In the lab, ZnSe (F-43m) shows a band gap of 2.7 eV (p-type). At the PBE0@PBE level, zinc blende ZnSe [No. 216] shows a calculated energy gap of 2.86 eV.
In the lab, unstrained CuSe (P63/mmc) shows a volume of 19.31 Å³/atom (diffraction). At the DFT (LDA) level, hexagonal CuSe (-2.4% biaxial strain in the (0001) plane) shows an atomic volume of 18.2 Å^3/atom.
According to rev-vdW-DF2, AgBiTeCl₂ [No. 63] has an atomic volume of 28.1 Å^3/atom.
According to PET-OMat-S (machine-learned potential), NiFe₂ [No. 225] (remark: without LO-TO splitting) has a top zone-centre optical mode of 259 cm-1.